{"compound": "NbMoN2", "space_group": "P63/mmc", "method": "DFT-PBE", "lattice parameter a [Å]": 2.889, "unit-cell edge length c [Å]": 11.58}
{"compound": "CdInAlS4", "space_group": "R3m", "system": "sheet, 1 layer", "method": "PBE+D3(BJ)", "remark": "doubtful", "IP [eV]": 5.20}
{"compound": "Co1 Ni1 Si4", "space_group": "P4/nmm, No. 129", "system": "(100) slab, slab thickness = 7.5 Å", "method": "DFT-PBEsol", "work function [eV]": 5.03}
{"compound": "GaAlN2", "space_group": "P3m1", "system": "(11-20) surface, 7.9 Å film", "method": "DFT (LDA)", "IP [eV]": 5.99}
{"compound": "Co1 Hf1 Ni1 Si2", "space_group": "I-4m2, No. 119", "system": "(100) slab, slab thickness = 7.5 Å", "method": "DFT-PBE", "work function [eV]": 4.46}
{"compound": "MnCo", "space_group": "P4/mmm", "method": "DFT-PBEsol", "crystal density [g/cm³]": 9.346, "average nearest-neighbor distance [Å]": 2.414, "mean bond length at the Mn site for 12-fold coordination [Å]": 2.428, "mean bond length at the Co site for 12-fold coordination [Å]": 2.428}
{"compound": "monoclinic CoGe", "space_group": "C2/m, No. 12", "system": "(100) slab, slab thickness = 11.4 Å", "method": "PET-OMat-S (machine-learned potential)", "surface energy σ [J/m²]": 1.65}
{"compound": "C2 Si1 Ti1", "space_group": "R3m, No. 160", "system": "P_C center (next to 1 Si and 3 Ti), 1 in every 14 substituted", "method": "DFT-r2SCAN", "remark": "doubtful", "total magnetic moment per cell [μ_B]": 0.481, "highest spin magnetic moment among all atomic sites [μ_B]": 0.060}
{"compound": "Al1 In1 O3", "space_group": "P63/mmc, No. 194", "system": "(10-10) slab, slab thickness = 5.6 Å", "method": "DFT-PBEsol", "average nearest-neighbor distance [Å]": 1.894, "distance between the top and bottom atomic planes of the slab [Å]": 4.648, "smallest interatomic separation [Å]": 1.746}
{"compound": "ordered Sn0.75Ge0.25", "space_group": "C2/c, No. 15", "method": "MACE-MPA-0 (machine-learned potential)", "cell volume per atom [Å³ per atom]": 26.1}
{"compound": "ordered Ga0.5Al1.5O3", "space_group": "R-3, No. 148", "system": "(11-20) slab, slab thickness = 7.3 Å", "method": "DFT-PBEsol", "surface energy σ [J/m²]": 1.61}
{"compound": "NaCl-type NaBr", "method": "TPSS", "cell volume per atom [Å³ per atom]": 27.2, "experiment": "volume = 26.64 Å³/atom (diffraction)"}